formula, symmetry, system, experiment, functional, remark, result
Zr₂TiO, C2/c, -, -, DFT-HSE06, -, average DOS within approximately ±0.4 eV of the Fermi level 0.398 states/eV per atom; maximum phonon frequency at Γ (simulation cell) 490.0 cm-1; enthalpy of mixing ΔH_mix from the R-3c end members Zr₃O and Ti₃O 54.80 meV atom⁻¹
LaY₂Fe₃Si₆, C2/m, -, -, DFT-r2SCAN, -, formation energy per atom -0.52 eV atom⁻¹
N (elemental nitrogen), P6₃/mmc, -, "N2 (Pa-3): optical gap 8.5 eV (film, 6 K, VUV absorption)", HSE06+D3, doubtful: two programs disagree under rev-vdW-DF2, calculated bandgap energy 9.24 eV
Cd3Hg3Se2Te4, Cm, "+2.4% uniaxial strain along [010], other dimensions held", -, DFT-HSE06, -, calculated minimum vertical band gap 0.587 eV
ScInTe₂, P6₃/mmc, -, -, MACE-MPA-0 (machine-learned potential), -, volume per atom 31.2 A^3/atom
MgCd₃S₂Se₂, R3m, -, -, DFT-r2SCAN, -, calculated minimum vertical band gap 0.898 eV
chalcopyrite silver gallium diselenide, -, at 1.5 GPa, -, DFT-PBEsol, -, lowest optical phonon frequency at Γ (imaginary shown as negative) 17.02 cm-1
Ge₃Si₂C, P3m1, -1% biaxial strain in the (10-10) plane, -, DFT-r2SCAN, -, volume per atom 17.9 A^3/atom
TiMoInC, P-6m2, -, -, PET-OMAD-S (machine-learned potential), -, elastic modulus C44 89.59 GPa; Hill-averaged Poisson ratio 0.260; isotropic aggregate VP 5.761 km s⁻¹; shear sound speed (polycrystalline) 3.283 km s⁻¹; θD from the mean sound velocity 447.0 K
CaF2-type iron disilicide, -, +1.2% biaxial strain in the (001) plane, unstrained FeSi2 (P4/mmm): volume 12.47 Å³/atom (diffraction), PET-OMat-S (machine-learned potential), -, volume per atom 13.3 A^3/atom
Zr5VN6, P-3m1, -, -, PET-OMAD-S (machine-learned potential), not the ground state, bulk modulus K 249 GPa
Mg4PdTl, I422, -, -, rMS-RPBEl, -, average DOS within approximately ±0.2 eV of the Fermi level 0.358 states/eV per atom
MgInNO, Pmc2₁, -, -, DFT-HSE06, -, volume per atom 13.9 A^3/atom
Nb8Tl, Fmmm, -, -, DFT-PBEsol, -, calculated bandgap energy 0.00 eV
K2MgGeSe4, I-42m, "+3.6% biaxial strain in the (110) plane, other dimensions held", -, RS-DDH, -, calculated bandgap energy 3.45 eV
Cs₂RbZn₃H₉, R-3m, -, -, DFT-HSE06, -, calculated bandgap energy 0.73 eV